First-principles data

monoclinic Mo₂WSTe₃Se₂ (Cm, No. 8), +3% isotropic strain within the (001) plane by r2SCAN+rVV10 -> unit-cell edge length a 18.07 Å, cell length b 3.497 Å, length of lattice vector c 7.080 Å, D_calc 7.248 g/cc, average nearest-neighbor distance ⟨dNN⟩ 2.573 Å, shortest Mo nearest-neighbour distance 2.434 Å
orthorhombic In₄GaP₂As₃ (Imm2, No. 44) by r²SCAN -> unit-cell edge length a 4.189 Å, cell length b 4.199 Å, length of lattice vector c 29.77 Å, D_calc 5.174 g/cc, average nearest-neighbor distance ⟨dNN⟩ 2.549 Å, shortest Ga nearest-neighbour distance 2.442 Å
tetragonal AgLi₅Sb₂O₈ (P-4, No. 81) by r²SCAN -> theoretical band gap 1.16 eV
BiInO3 (Pna21), +1% biaxial strain in the (010) plane by rev-vdW-DF2 -> theoretical smallest direct gap 3.131 eV
InGaPSb (P3m1), +6.75% shear strain between [0001] and [1-100] by TASK -> theoretical smallest direct gap 0.709 eV
Lu3CuO6 (P-1), +3% uniaxial strain along [100] by GGA-PBEsol -> lowest zone-center optical phonon frequency (negative if imaginary) 64.82 cm-1
orthorhombic zirconium hafnium carbide (ZrHf₂C₂) (Immm, No. 71) by HSE -> mean atomic volume 15.2 Å3/atom
cubic ScTiRuFe intermetallic (F-43m, No. 216) by GGA-PBEsol -> compression modulus 176 GPa
orthorhombic Co₄CuAgAl₂ intermetallic (Cmmm, No. 65) by r²SCAN -> density of states within about 0.4 eV of the Fermi energy 0.451 states/eV per atom, DOS spin polarization near EF -25.56 %, highest Gamma-point phonon wavenumber of the calculated cell 341.9 cm-1, largest atomic spin magnetic moment 1.631 μB
tetragonal rubidium gallium telluride (RbGaTe₂) (I4/mcm, No. 140) by SCAN+rVV10 -> mean atomic volume 33.7 Å3/atom
monoclinic Pt₃Sn₄ intermetallic (C2/m, No. 12) by SG4 -> density of states within about 0.4 eV of the Fermi energy 0.339 states/eV per atom
monoclinic Mg₆TeS₄Se (Cm, No. 8) by r²SCAN -> D_calc 2.679 g/cc, average nearest-neighbor distance ⟨dNN⟩ 2.490 Å, unit-cell edge length a 7.178 Å, cell length b 12.47 Å, length of lattice vector c 6.657 Å, cell angle beta (conventional cell) 90.01 deg
Cd2Pb2STe3 (P3m1) by GGA-PBEsol -> ΔHf -0.31 eV per atom
SiNH6F (R3m) by r2SCAN+D3(BJ) -> mean atomic volume 9.9 Å3/atom
Sc4PTe4 (C2/m) by OFR2 (remark: doubtful: it includes the strain energy of another functional's geometry) -> ΔHf -1.41 eV per atom
Mg5ZnO6 (P4/mmm) by PET-MAD-S 1.6 (machine-learned potential) -> mean atomic volume 9.4 Å3/atom
cubic ReO₃, 12 GPa by PET-OMAD-S (machine-learned potential) -> lowest zone-center optical phonon frequency (negative if imaginary) 350.2 cm-1
BaIr2Sn2 (I4/mmm) by SevenNet-l3i5 (machine-learned potential) (remark: without LO-TO splitting) -> highest Γ-point phonon frequency 191 cm-1
tetragonal V₂Ni₄Al₃Ga₃ intermetallic (I4/mmm, No. 139) by MACE-MPA-0 (machine-learned potential) -> ΔHf -0.41 eV per atom
trigonal Zn₅HgSe₂Te₄ (P3m1, No. 156) by HSE -> theoretical smallest direct gap 1.212 eV
BaAuIn5 (P4/mmm) by AM05 -> density of states within about 0.2 eV of the Fermi energy 0.452 states/eV per atom
cubic hafnium nitride (Hf₄N) (Pm-3m, No. 221), uniaxial strain ∥ [001]: -0.75% by SCAN+rVV10 -> density of states within about 0.2 eV of the Fermi energy 0.813 states/eV per atom, strain energy per atom 0.584 meV atom⁻¹, uniaxial stress (tension positive) -1.436 GPa
triclinic cadmium silver scandium telluride (CdAgScTe₃) (P1, No. 1) by r²SCAN -> mean atomic volume 34.5 Å3/atom
Sr2RuGaN (P4/mmm) by GGA-PBEsol -> mean atomic volume 21.2 Å3/atom
SrPt2Cu3 (P6/mmm), on the lattice of SrPt2Au3 by r²SCAN -> (ρλ)_c 11.02 10⁻¹⁶ Ω m²
W2NbSb (P42/mmc), on the lattice of Ta2NbSb by LDA -> theoretical band gap 0.00 eV
cubic vanadium cobalt silicide (VCoSi) (F-43m, No. 216) by PET-OMat-S (machine-learned potential) (remark: without LO-TO splitting) -> highest Γ-point phonon frequency 356 cm-1
AlSiTe3 (P-31m) by r2SCAN+rVV10 -> mean atomic volume 29.2 Å3/atom
hexagonal lanthanum palladium silicide (LaPdSi) (P-6m2, No. 187), uniaxial strain ∥ [1-100]: +2.4%, transverse dimensions constant by HSE -> density of states within about 0.2 eV of the Fermi energy 0.595 states/eV per atom, mean magnitude of the group velocity on the Fermi surface 4.829 10⁵ m/s, strain energy per atom 6.245 meV atom⁻¹, uniaxial stress (tension positive) 3.383 GPa
monoclinic ordered Rb₁.₂₅K₀.₇₅S (Pm, No. 6) by optB88-vdW -> ΔHf -1.25 eV per atom
MgHgTh2N4 (Pmm2) by HSE -> mean atomic volume 16.3 Å3/atom
Bi4Te3S3 (Pmn21), +1.5% shear strain between [010] and [100] by HSE06+D3(BJ) -> theoretical band gap 1.19 eV [experiment: unstrained Bi2Te1.5S1.5 (alloy, R-3m): band gap 0.2 eV (ARPES at 10-80 K)]